Calculations on SrNi2Ta2O9 (Cmc2_1, #36) with PBE+U yield a mean atomic volume of 13.1 Å3/atom. In the lab, unstrained AlTaO4 (C2/m) shows a volume of 11.73 Å³/atom (diffraction). Calculations on aluminum tantalate (Cmc2_1, #36) (+3% uniaxial strain parallel to [001]) with PET-OMat-S (machine-learned potential) yield a mean atomic volume of 12.5 Å3/atom.